Calculated properties

1. AuSn2Bi2 (No. 21): r2SCAN density 10.12 g/cm³, mean distance to the nearest neighbour 2.953 Å, lattice constant a 6.596 Å, lattice constant b 12.61 Å, lattice constant c 6.728 Å, mean distance from the Bi site to its 4 nearest neighbours 3.091 Å
2. Li3PSeS3 (No. 40): LAK (remark: doubtful: it includes the strain energy of another functional's geometry) energy relative to the Cm order 3.001 meV/atom
3. In (indium) (No. 139): PBE+D3(BJ) elastic Debye temperature 89.31 K [measured: Debye temperature 108 K (tetragonal, 0 K, calorimetric)]
4. RhCo (No. 166): PET-OMat-S (machine-learned potential) energy relative to the P-6m2 structure 29.98 meV/atom
5. rocksalt lanthanum arsenide (No. 225), +1% [111] uniaxial strain, lateral dimensions fixed: revPBE+D3(BJ) (remark: without LO-TO splitting) top optical phonon 142 cm⁻¹
6. CaFeOs2C4 (No. 63): PBE largest spin moment on one atom 0.000 μB
7. Sc4In3N7 (No. 12): PBEsol calculated smallest direct gap 1.648 eV
8. Mo3ReS6Se2 (P3m1), +1.5% biaxial strain in the (0001) plane: GFN1-xTB (tight binding) (remark: doubtful: it relaxed to a cell whose proportions differ from the given one's by over 8%) volume 18.7 Å³ per atom
9. TiO2 (titanium dioxide) (No. 180): revPBE calculated band gap 3.31 eV [measured: TiO2 (phase not stated): band gap 3.0 eV (298 K)]
10. LuNi2B2Si (No. 139): PBEsol resistivity times mean free path, ρλ (along c) 12.10 10⁻¹⁶ Ω m²
11. NiRhCo (No. 156): PBEsol (remark: doubtful) energy of formation 0.08 eV per atom
12. SrSi2 (strontium disilicide) (No. 164): RPBE energy of formation -0.32 eV per atom [measured: SrSi2 (I41/amd): formation enthalpy -120.9 kJ/mol (298 K, Knudsen effusion mass spectrometry and weight loss)]
13. ordered Si0.5Ge0.5 (No. 156), at 4 GPa: GFN1-xTB (tight binding) (remark: without LO-TO splitting) top optical phonon 469 cm⁻¹ [measured: Si0.5Ge0.5 (diamond-type random alloy, Fd-3m): highest zone-centre phonon 490 cm⁻¹ (film, 300 K, Raman scattering)]
14. TiSnS3Se (P3m1), +1.6% biaxial strain in the (0001) plane: PBE+D3(BJ) energy relative to the unstrained cell 4.511 meV/atom, mean in-plane stress, positive in tension 2.037 GPa
15. Sr2TiRuO6 (I4/m): vdW-DF density of states within about 0.2 eV of the Fermi level 0.270 states/eV per atom, spin polarisation near the Fermi level -87.30 %, largest spin moment on one atom 1.308 μB
16. GaAlAs2 (Pmn21): PET-MAD-S 1.6 (machine-learned potential) elastic Debye temperature 348.0 K
17. NiCu7 (No. 225): WC volume 11.1 Å³ per atom
18. FeNbO4 (iron(III) niobate) (No. 65): PBEsol (remark: not the ground state) net moment 0.81 μB per atom
19. In8P3As5 (Pm), Pm order with 46% unlike pairs: SevenNet-0 (machine-learned potential) energy of formation -0.22 eV per atom
20. ordered Sn0.25Ge0.75 (No. 12): PET-OMat-S (machine-learned potential) energy of formation 0.05 eV per atom
21. ordered In0.5Sc0.5Y2N3 (No. 187): MACE-MPA-0 (machine-learned potential) (remark: without LO-TO splitting) top optical phonon 543 cm⁻¹
22. NiFe (No. 166), +2% [11-20] uniaxial strain: r2SCAN net moment 1.72 μB per atom [measured: unstrained Fe0.5Ni0.5 (alloy, Fm-3m): saturation moment per atom 1.56 μB (single crystal, 300 K, disordered, volume magnetization)]
23. Pb4Zr2Sb2O13 (Imm2): r2SCAN lattice constant a 7.545 Å, lattice constant b 7.583 Å, lattice constant c 10.69 Å, density 7.941 g/cm³, mean distance to the nearest neighbour 2.076 Å, shortest distance from O to its first shell of neighbours 1.970 Å
24. Co3Pt2Ni3 (No. 6): PBE net moment 0.98 μB per atom
25. Co3Ni2Si10 (No. 12), (001) plane strained biaxially by -4.5%, remaining dimensions unchanged: PET-OMat-S (machine-learned potential) energy relative to the unstrained cell 69.73 meV/atom, mean in-plane stress, positive in tension -21.11 GPa
26. Cd4HgS5 (P63mc): r2SCAN (remark: doubtful: it includes the strain energy of another functional's geometry) energy relative to the P3m1 order with 20% unlike pairs 0.071 meV/atom
27. ordered Ba0.5Sr0.5Mo0.5W0.5O4 (No. 82): BLYP (remark: doubtful) mean electron mass 2.65 electron masses
28. HfGeSi2O8 (No. 44), at 5 GPa: HSE06@PBE calculated band gap 4.76 eV
29. Zn3SSeTe (No. 156): PBE energy of formation -0.61 eV per atom
30. ordered HgS0.5Se0.5 (No. 115), +1% [001] uniaxial strain, lateral dimensions fixed: PBEsol lowest optical phonon at the zone centre (negative if imaginary) 20.22 cm⁻¹
31. GeHfO4 (No. 65): MS2 calculated smallest direct gap 1.933 eV
32. HgMnFeO4 (No. 7): PBE+U largest spin moment on one atom 4.260 μB